Simulation summary

DFT-PBEsol run on Zn4Si (Cmmm) finished: density of states within about 0.2 eV of the Fermi level = 0.304 states/eV per atom, Drude plasma energy (mean over directions) = 8.257 eV, resistivity times mean free path, ρλ (mean over directions) = 8.683 10⁻¹⁶ Ω m²
r²SCAN+D3(BJ) run on AlGa3P4 (P3m1, No. 156) finished: volume = 20.3 Å³/atom
DFT-PBEsol run on Na5CsH4F2 (Cmmm, No. 65) finished: formation energy = -0.92 eV/atom
DFT-PBEsol run on Ga2ScAsS3 (Cm) finished: formation energy = -0.82 eV/atom
DFT-PBEsol run on BaO3 (Aea2, No. 41) finished: hole mass (harmonic mean over directions) = 2.307 m_e, shear modulus (Hill average) = 17.74 GPa, Young's modulus (Hill average) = 47.84 GPa, Poisson's ratio (Hill average) = 0.349, longitudinal speed of sound in a polycrystal = 4.029 km/s
r²SCAN+D3(BJ) run on Pt2S2SeTe (Pm, No. 6), strained +2.25% in shear between [010] and [100] finished: mean distance to the nearest neighbour = 2.478 Å, shortest distance from S to its first shell of neighbours = 2.435 Å, longest distance from S to its first shell of neighbours = 2.480 Å
DFT-PBEsol run on LiLaSTe (R-3m, No. 166) finished: theoretical smallest direct gap = 2.400 eV
WC run on PtNb2 (I4/mcm, No. 140), (001) plane strained biaxially by +1.6% finished: density of states within about 0.2 eV of the Fermi level = 0.964 states/eV per atom
DFT-PBEsol run on AlB2-type CaSi2 (P6/mmm), at 5 GPa (remark: without LO-TO splitting) finished: highest zone-center phonon = 462 cm-1 [expt.: CaSi2 (layered Zintl phase, R-3m) at ambient pressure: highest zone-centre phonon = 415 cm⁻¹ (powder, Raman spectroscopy)]
PET-OMat-S (machine-learned potential) run on AgAuPtY (I-4m2, No. 119) finished: shear modulus (Hill average) = 33.44 GPa, Young's modulus (Hill average) = 91.54 GPa, elastic constant C11 = 139.6 GPa, elastic constant C12 = 91.59 GPa, elastic constant C13 = 104.9 GPa, elastic constant C33 = 183.0 GPa
SG4 run on AlLu2ScO6 (C2/m, No. 12) finished: volume = 11.0 Å³/atom
DFT-PBEsol run on PbSnZn2Sb4 (I-4, No. 82), P = 6 GPa (remark: without LO-TO splitting) finished: highest zone-center phonon = 244 cm-1
optB86b-vdW run on CuAg (P4/nmm, No. 129) finished: density of states within about 0.2 eV of the Fermi level = 0.280 states/eV per atom, mean Fermi velocity = 10.95 10⁵ m/s
HISS run on SnCuMgLi (F-43m, No. 216) finished: bulk modulus = 61 GPa
mBEEF run on Li2KSb (R-3m, No. 166) finished: formation energy = -0.66 eV/atom
DFT-PBEsol run on AgAuTe2 (P3m1) (remark: without LO-TO splitting) finished: highest zone-center phonon = 154 cm-1